compound; space group; theory; result; lab value
Cs5I4Br; Cmmm; HSE06; formation energy -1.7 eV/atom; -
NiTiN; P4/nmm; r2SCAN; net magnetic moment 0.0 μB/atom; -
Zn4CsSb3; P4/mmm; r2SCAN+rVV10; "density 5.79 g/cm³; cohesive energy 2.21 eV/atom; states at Fermi level 0.13 per eV per atom"; -
rubidium hexafluorotantalate; Cmcm; PBE; net magnetic moment 0.0 μB/atom; -
YCdSbTe; P3m1; PBE; formation energy -0.8 eV/atom; -
SnTi4B4S; P-6m2; PBE; formation energy -1.0 eV/atom; -
C3H3N3Cl4; P1; r2SCAN+D4; "density 1.89 g/cm³; energy above competing phases 387 meV/atom"; -
BaIrIn4; Cmcm; r2SCAN; formation energy -0.5 eV/atom; -
SnGa3Mn5Ti; Cm; r2SCAN+rVV10; volume 15 Å³/atom; -
lanthanum aluminum germanide; I4_1md; r2SCAN; net magnetic moment 0.0 μB/atom; -
Cr2TlF5; Immm; r2SCAN+U; formation energy -2.5 eV/atom; -
CrLi2Cl4; C2/c; r2SCAN+U fit to orders; "magnon bandwidth by the fit to orders 3 meV; Curie-Weiss temperature by the fit to orders -15 K; magnon speed by the fit to orders 1.4 km/s; mean-field Néel temperature by the fit to orders 19 K"; -
chromium(II) chloride; C2/m; r2SCAN+U+rVV10; formation energy -1.3 eV/atom; CrCl2 (Pnnm): formation enthalpy -396.8 kJ/mol (298 K, EMF)
PbKF3; R3c; PBE0; calculated band gap 5.9 eV; -
Sr2TlI5; I4cm; PBE; volume 41 Å³/atom; -
LiUOsO6; P312; r2SCAN; "largest atomic moment 1.22 μB; magnetisation 0.00 T; lead of parallel spins over the best other order -17 meV per magnetic atom"; -
Pt3Sr; Pm-3m; r2SCAN; volume 18 Å³/atom; -
Ni3CoV; Cm; PBE; net magnetic moment 0.4 μB/atom; -
MgNa5SiAs; P-3m1; PBE; net magnetic moment 0.0 μB/atom; -
RbNaZrF6; Cmcm; r2SCAN; "density 3.42 g/cm³; energy above competing phases 43 meV/atom; cohesive energy 5.04 eV/atom"; -
RbFeO3; P63/mmc; r2SCAN+U; "largest atomic moment 2.65 μB; magnetisation 0.00 T; lead of parallel spins over the best other order -153.3 meV per magnetic atom"; -
CrYbAs; P4/nmm; r2SCAN; net magnetic moment 0.0 μB/atom; -
PbBiFeS4; Imm2; r2SCAN; formation energy -0.5 eV/atom; -
calcite-type AlBO3; R-3c; HSE06; calculated least direct gap 8.08 eV; -
CrLi3I6; C2/m; r2SCAN+rVV10; "density 4.64 g/cm³; energy above competing phases 32 meV/atom; cohesive energy 2.78 eV/atom"; -
TaAgSiO5; C2/c; PBE; formation energy -2.3 eV/atom; -
Au3BiI6; P-31m; HSE06; calculated least direct gap 1.96 eV; -
Sr7Se2Cl10; C2/m; PBE; net magnetic moment 0.0 μB/atom; -
Sn2MgSm; P4/mmm; r2SCAN; "density 6.76 g/cm³; energy above competing phases 36 meV/atom; states at Fermi level 0.45 per eV per atom"; -
IrCr; P4/mmm; PBE; volume 14 Å³/atom; -
RuY3; Pnma; r2SCAN; net magnetic moment 0.0 μB/atom; -
Ni2LiNaF6; R3; r2SCAN+U; formation energy -2.6 eV/atom; -